Calculated properties

r2SCAN+U run on monoclinic LiCoF₄ (lithium cobalt fluoride) (space group P2₁/c) finished: volume = 10.7 Å³/atom; vs expt.: volume = 10.61 Å³/atom (diffraction)
r2SCAN+rVV10 run on orthorhombic Hg₄Te₃Se (space group Pmn2₁) finished: volume = 33.3 Å³/atom
r2SCAN run on trigonal LaPtSbO₆ (space group P312) finished: volume = 13.9 Å³/atom
r2SCAN+rVV10 run on PbSb2Te4 (space group R-3m) finished: volume = 33.2 Å³/atom
r2SCAN+rVV10 run on monoclinic AgHg₂InS₄ (silver mercury indium sulfide) (space group Cm) finished: volume = 24.9 Å³/atom
r2SCAN+U run on Ni2TiO4 (space group Fd-3m) finished: volume = 10.4 Å³/atom
r2SCAN+rVV10 run on Ca[B(OH)4]2 (space group P-1) finished: volume = 7.4 Å³/atom
r2SCAN run on rhombohedral AlH₃ (aluminium hydride) (space group R3̄c) finished: volume = 8.3 Å³/atom; vs expt.: AlH3 (Pnnm): volume = 9.52 Å³/atom (293 K, diffraction)
r2SCAN run on SrCoN3 (space group C2/m) finished: volume = 16.6 Å³/atom
r2SCAN+rVV10 run on trigonal CdZnSe₂ (cadmium zinc selenide) (space group P3m1) finished: volume = 25.3 Å³/atom
r2SCAN run on CoPd2Te2 (space group Ibam) finished: volume = 18.4 Å³/atom
r2SCAN run on Ruddlesden-Popper K₃Zn₂F₇ finished: volume = 14.4 Å³/atom; vs expt.: volume = 14.60 Å³/atom (diffraction)
r2SCAN run on monoclinic ZnBe₂Te₃ (zinc beryllium telluride) (space group Cc) finished: volume = 24.5 Å³/atom
r2SCAN run on orthorhombic Ag₂Si₂O₅ (space group Pbcn) finished: volume = 14.0 Å³/atom
r2SCAN run on tetragonal Ag₂GaBO₄ (space group I4̄) finished: volume = 11.2 Å³/atom
r2SCAN+rVV10 run on Y2Cl3 (space group C2/m) finished: volume = 25.6 Å³/atom
r2SCAN run on AlB2-type scandium diboride finished: volume = 10.1 Å³/atom; vs expt.: volume = 10.08 Å³/atom (diffraction)
r2SCAN+rVV10 run on orthorhombic AgNO₂ (silver nitrite) (space group Imm2) finished: volume = 12.8 Å³/atom; vs expt.: volume = 14.10 Å³/atom (diffraction)
r2SCAN run on rhombohedral UN (uranium mononitride) (space group R3̄m) finished: volume = 14.8 Å³/atom; vs expt.: UN (Fm-3m): volume = 14.56 Å³/atom (diffraction)
r2SCAN+rVV10 run on trigonal Ca₂SnBr₆ (calcium tin bromide) (space group P3̄1m) finished: volume = 32.8 Å³/atom
r2SCAN run on Cu2HgSiSe2S2 (space group C2) finished: volume = 20.8 Å³/atom
r2SCAN run on cubic AgCr₂Se₄ (silver chromium selenide) (space group Fd3̄m) finished: volume = 21.7 Å³/atom
r2SCAN run on Na3OCl (space group Pm-3m) finished: volume = 17.8 Å³/atom; vs expt.: volume = 18.18 Å³/atom (diffraction)
r2SCAN+rVV10 run on cubic Tl₂SnCl₆ (thallium hexachlorostannate) (space group Fm3̄m) finished: volume = 26.7 Å³/atom; vs expt.: volume = 27.53 Å³/atom (diffraction)